[r2SCAN+D4] β-GaS [P63/mmc]: heat of formation = -0.78 eV atom⁻¹ [experiment: formation enthalpy = -210 kJ/mol (298 K, thermochemical tables)]